DFT-r2SCAN predicts that P$_{3}$N$_{5}$ (Pnnm) has a volume of 9.5 Å^3/atom. Experimentally, P3N5 (Imm2) has a volume of 9.25 Å³/atom (diffraction). DFT-r2SCAN gives MoNbTi$_{2}$ (F$\bar{4}$3m) a volume of 16.9 Å^3/atom.